[rev-vdW-DF2] CoTaNbSe6 [Cm]: computed band gap E_g = 0.00 eV
[B1WC] Sc5CuSe8 [F-43m]: computed band gap E_g = 1.92 eV
[HSE12s] Ca2PtAu (010) surface [Amm2], 7.8 Å thin film: computed band gap E_g = 0.00 eV
[r²SCAN] Mg6Ga2N (111) surface [Fm-3m], 14.9 Å thin film: computed band gap E_g = 0.00 eV
[HSE] CsAsS3 [Immm]: computed band gap E_g = 2.70 eV
[HISS] RhPd5 (010) surface [Cmmm], 11.6 Å thin film: computed band gap E_g = 0.00 eV
[HSE12] MgZrAg [P4/nmm], (100) surface, 11.5 Å film: computed band gap E_g = 0.00 eV
[v2-sregTM] Pd3Au [I4/mmm]: computed band gap E_g = 0.00 eV
[r²SCAN] KGeNO (100) surface [Pca2_1], 11.5 Å thin film: computed band gap E_g = 2.78 eV
[GGA-PBEsol] IrPd2Ge4 [P-1]: computed band gap E_g = 0.00 eV
[HSE] TiNbMo (11-20) surface [P3m1], 4.5 Å thin film: computed band gap E_g = 0.00 eV
[HSEsol] TaCo3 [P6_3/mmc]: computed band gap E_g = 0.00 eV
[HSEsol] TaPd3, (10-10)-oriented slab, film thickness ca. 14 Å, Miller–Bravais indices {10-10} in the hexagonal parent, Au substitution at the outermost Pd positions: computed band gap E_g = 0.00 eV
[r²SCAN] Ag2InBS4 (100) surface [I-4], 13.9 Å thin film: computed band gap E_g = 1.58 eV
[vdW-DF-C09] BaCaZnAs2 [Cmc2_1]: computed band gap E_g = 0.57 eV
[HSE] LaRu2Ge2 [I4/mmm]: computed band gap E_g = 0.00 eV
[GGA-PBEsol] CdSn4Te5 (100) surface [I4/m], 4.9 Å thin film: computed band gap E_g = 0.00 eV
[B3LYP] OsSbS [P21/c]: computed band gap E_g = 2.35 eV; vs experiment: band gap 1.2 eV (powder, 300 K, handbook value)
[HSE] CsClF6 [R-3m]: computed band gap E_g = 4.31 eV
[r²SCAN] BaAu2InSn, (100)-oriented slab, thickness ≈ 9 Å, Pt substituted for the outermost Au: computed band gap E_g = 0.00 eV
[HSE06+D3(BJ)] TaNi2Te3 [P2_1/m], freestanding sheet, 2 monolayers: computed band gap E_g = 0.00 eV
[GGA-PBEsol] KAg3ZrSe3S [R3m]: computed band gap E_g = 1.06 eV
[HSE12s] LaFAt2 [R3m]: computed band gap E_g = 3.10 eV
[HSE] Sn2CdPb2SeTe4 [Amm2]: computed band gap E_g = 0.00 eV